Simulation summary

1. KLiMg2H6 (C2/m, monoclinic): HSE V/N 14.3 Å^3/atom
2. Cs4Au6S5 (P31m, trigonal): GGA-PBE calculated direct band gap 2.38 eV
3. Na2MgGeO4 (Pc, monoclinic): GGA-PBE calculated band-gap energy 3.25 eV
4. NaFeCr4Se8 (F-43m): r²SCAN mass density 4.99 g cm⁻³, decomposition energy ΔE_d (compound minus competing phases) 29 meV atom⁻¹, atomization energy per atom 3.65 eV per atom
5. MnPt3O7 (R-3): r²SCAN+U+rVV10 V/N 12.5 Å^3/atom
6. Y7As3 (P6_3mc, hexagonal): r²SCAN ΔE_f -1.02 eV per atom
7. BiCuIn2Te2 (I-4m2, tetragonal): HSE mass density 6.33 g cm⁻³
8. NaSbSe2 (Cc): r²SCAN+rVV10 mass density 4.62 g cm⁻³, decomposition energy ΔE_d (compound minus competing phases) 16 meV atom⁻¹, atomization energy per atom 3.07 eV per atom [experiment: NaSbSe2 (β, NaCl type, high-temperature modification, Fm-3m): density 4.68 g/cm³ (directly measured, not X-ray density)]
9. Y6RuI10 (P-1, triclinic): HSE calculated direct band gap 0.74 eV, calculated band gap with SOC 0.68 eV
10. GdZnBr5 (P4/n, tetragonal): r²SCAN maximum local moment m_max 6.97 μ_B, magnetic polarization J 0.00 T, lowest energy among non-FM spin configurations, referenced to FM -1 meV per magnetic atom
11. CoPtO2 delafossite: r²SCAN+U magnetization M 0.00 μB per atom
12. Fe2CoB (I-4, tetragonal): r²SCAN ΔE_f -0.14 eV per atom
13. FeVSb2O8 (Pmm2, orthorhombic): r²SCAN+U V/N 11.1 Å^3/atom
14. BaCaMo2O8 (C2/c, monoclinic): HSE V/N 19.0 Å^3/atom
15. MnF3 (Fd-3m, cubic): GGA-PBE calculated band-gap energy 0.00 eV
16. Ag3Mn2F7 (Amm2): r²SCAN+U ΔE_f -2.03 eV per atom
17. SrSeO3 (P21/m): GGA-PBE V/N 16.1 Å^3/atom [experiment: volume 15.29 Å³/atom (295 K, diffraction)]
18. CdGaSiN3 (Cc): HSEsol calculated direct band gap 3.71 eV, mass density 6.11 g cm⁻³, decomposition energy ΔE_d (compound minus competing phases) 45 meV atom⁻¹
19. B2O3 (R32, rhombohedral): HSE calculated direct band gap 7.73 eV, mass density 1.52 g cm⁻³ [experiment: B2O3 (amorphous): density 1.812 g/cm³ (298 K)]
20. cubic Hf3N4 (I-43d): r²SCAN+rVV10 V/N 10.7 Å^3/atom [experiment: volume 10.75 Å³/atom (diffraction)]
21. LiTaOsSi (F-43m, cubic): GGA-PBE mass density 12.04 g cm⁻³, decomposition energy ΔE_d (compound minus competing phases) -44 meV atom⁻¹, atomization energy per atom 6.14 eV per atom
22. MnTcO3 (R-3, rhombohedral): r²SCAN+U mass density 5.89 g cm⁻³, decomposition energy ΔE_d (compound minus competing phases) -12 meV atom⁻¹
23. ZrPb2 (P6_222, hexagonal): r²SCAN modulus of rigidity 42 GPa, Young's modulus E 107 GPa
24. CaCdSb2 (Imm2, orthorhombic): HSE calculated band-gap energy 0.00 eV
25. Mn5Ge3N8 (P222_1, orthorhombic): r²SCAN ΔE_f -0.41 eV per atom
26. Rb2AgPdBr6 (I4/mmm, tetragonal): HSEsol V/N 29.3 Å^3/atom
27. AcVO4 (I41/amd), temperature: 1200: PET-MAD corrected by r²SCAN, by classical dynamics at 300 K linear thermal expansivity at 300 K by molecular dynamics using an interatomic potential corrected by density functional theory 4.0 ppm/°C
28. RuP4H4 (C222_1, orthorhombic), start: r²SCAN: GW (G0W0 from r²SCAN) calculated band-gap energy 2.47 eV
29. Na2CuV2F14 (P21/c): r²SCAN+U+rVV10 mass density 2.75 g cm⁻³, decomposition energy ΔE_d (compound minus competing phases) 58 meV atom⁻¹
30. (PCl3)(BrCl) (P1): r²SCAN+D4 calculated direct band gap 2.59 eV
31. La2YPt2 (P4/mbm, tetragonal): GGA-PBE V/N 26.4 Å^3/atom
32. scheelite-type NaLaW2O8 (I-4, tetragonal): an optimally tuned hybrid (PBE-based) tuned percentage of short-range HF exchange 24.4 %, position variance ⟨r²⟩ − ⟨r⟩² of the tuning Wannier function 1.09 Å²